DFT results

compound	space group	system	theory	remark	result	measured
Ni$_2$CdBr$_6$	-	two-dimensional (2D) nanosheet, in-plane uniaxial ε = +2%, ⊥ shortest lattice translation	hybrid DFT (HSE06)	-	electron affinity χ 3.91 eV	-
La$_3$Sb$_5$O$_{12}$	I$\bar{4}$3m, No. 217	-	DFT-PBEsol	-	density ρ 5.903 g/cc; mean distance to the closest neighbouring atom 2.050 Å; unit-cell edge length a 11.11 Å; mean distance d$_{avg}$ of the 4 nearest atoms from the La site 2.362 Å	-
CoFeF$_4$	Cmmm, No. 65	-2.4% [010] uniaxial strain	SCAN	-	maximum local spin moment 3.694 Bohr magnetons	-
Ga$_3$NAs$_2$	I$\bar{4}$m2, No. 119	-	DFT-PBEsol	-	mean atomic volume 18.3 Å³/atom	-
Ca4GeBr4	P-43m	-	DFT-PBEsol	-	mean atomic volume 34.6 Å³/atom	-
NbTiPb$_2$O$_6$	P4/mmm, No. 123	-	DFT (LDA)	-	mean atomic volume 12.3 Å³/atom	-
AlYIn$_2$N$_4$	Cm, No. 8	-	DFT-PBE	doubtful	mean high-frequency relative permittivity 7.135; directionally averaged long-wavelength refractive index 2.671	-
PbSi$_2$CGe$_2$	P3m1, No. 156	-	PET-OMAD-S (machine-learned potential)	without LO-TO splitting	maximum zone-center phonon frequency (no LO-TO splitting) 802 1/cm	-
WIrO$_5$	Amm2, No. 38	-	vdW-DF	-	theoretical band gap 0.00 eV	-
Ni$_3$IrSi$_4$	Cc, No. 9	-	PET-OMat-S (machine-learned potential)	-	formation energy -0.54 eV/atom	-
indium monoselenide	R3m, No. 160	+1.5% isotropic strain within the (0001) plane	PBE+D3(BJ)	-	elastic strain energy 2.563 meV per atom; mean in-plane stress (negative in compression) 1.067 GPa	-
cubic strontium titanate	Pm$\bar{3}$m, No. 221	starting from the Pm-3m structure	DFT-PBEsol	-	mean atomic volume 11.8 Å³/atom	volume 11.85 Å³/atom (diffraction)
VTa$_2$C$_3$	C2/c, No. 15	shear strain of +2.25% between the [100] and [010] directions	DFT (LDA)	-	theoretical band gap 0.00 eV	-
Sn3Si4Ge7	R3m	+1.5% biaxial strain in the (0001) plane, other dimensions held	DFT-PBE	-	elastic strain energy 4.653 meV per atom; mean in-plane stress (negative in compression) 2.028 GPa	-
antimony selenide	Pnma, No. 62	uniaxial strain ∥ [010]: +1.5%, transverse dimensions constant	GLLB-SC	-	theoretical band gap 1.50 eV	unstrained Sb2Se3 (Pnma): band gap 1.2 eV (300 K)
In$_4$NSb$_3$	P$\bar{4}$m2, No. 115	-	DFT-PBEsol	-	C$_{33}$ 66.20 GPa; C$_{44}$ 21.89 GPa; Voigt-Reuss-Hill Poisson ratio ν$_{VRH}$ 0.365; hardness (Vickers, empirical estimate) 2.400 GPa; longitudinal wave velocity of the polycrystalline aggregate 3.509 km/s; polycrystalline shear wave velocity 1.618 km/s	-
Sc$_2$YN$_3$	C2/m, No. 12	-	DFT (LDA)	-	mean atomic volume 12.0 Å³/atom	-
SnSc$_2$NiO$_6$	P$\bar{6}$m2, No. 187	-	CHGNet 0.3.0 (machine-learned potential)	-	mean atomic volume 12.4 Å³/atom	-
NbO2	C2/m	+1.2% biaxial strain in the (100) plane	DFT-PBEsol	-	mean atomic volume 13.4 Å³/atom	unstrained NbO2 (I41/a): volume 11.68 Å³/atom (diffraction)
YScGaN3	P3m1	-	DFT-PBE	-	formation energy -1.13 eV/atom	-
Zn$_2$SrN$_2$	P$\bar{3}$m1, No. 164	-	DFT-PBEsol	-	electron effective mass 0.08 mₑ	-
Ga$_2$NAs	P$\bar{4}$m2, No. 115	shear strain of +2.25% between the [001] and [110] directions	PET-OMat-S (machine-learned potential)	-	elastic strain energy 1.439 meV per atom; shear stress component 1.288 GPa	-
Co$_7$Mo$_3$Nb$_2$W	R3m, No. 160	+0.75% isotropic strain within the (11$\bar{2}$0) plane	DFT (r2SCAN)	doubtful	mean atomic volume 13.3 Å³/atom	-
ScBiSeTe$_2$	-	two-dimensional (2D) nanosheet	DFT-PBEsol	-	electron affinity χ 4.73 eV	-